First-principles data

At the r2SCAN meta-GGA level, Pb2SeTe(010) [Pmn2_1] (12.6 Å film) (remark: doubtful: the cells may differ in a second way, such as a distortion that only some of them made, so their differences needn't come from the stated change) shows a calculated VBM–CBM gap of 0.87 eV. When bulk PbSe0.5Te0.5 (alloy, Fm-3m) is measured, the band gap is 0.3 eV (300 K, optical gap).
According to rVV10, a 2D sheet of MoTlOCl4 [C2] (1 layer) has a calculated VBM–CBM gap of 0.65 eV.
At the r2SCAN meta-GGA level, the (100) surface of Hf2CuGa2 [P4/mbm] (9.5 Å film) shows a calculated VBM–CBM gap of 0.00 eV.
At the WC level, the (001) surface of Mg2Au9 [C2/m] (12.4 Å film) shows a calculated VBM–CBM gap of 0.00 eV.